| Compound | Symmetry | Case | Method | Remark | Result | experiment |
|---|---|---|---|---|---|---|
| CsScSe2O6 | No. 62 | with r2SCAN cell and atomic positions | r2SCANh | - | calculated direct band gap 5.65 eV | optical gap 5.2 eV (298 K, UV-vis diffuse reflectance) |
| spinel cadmium chromium sulfide | - | - | HSE06+D3 | D3 may have made this false | calculated electronic band gap 1.89 eV | optical gap 1.6 eV (spinel, 298 K) |
| A15 SnV3 | - | - | optB88-vdW | - | cell volume per atom 15.1 Å3/atom | volume 15.39 Å³/atom (diffraction) |
| rutile MnF2 | P42/mnm | - | BEEF-vdW, with its ensemble's spread | - | ΔEf -2.63 eV atom⁻¹ | formation enthalpy -189 kcal/mol (single crystal, 298 K) |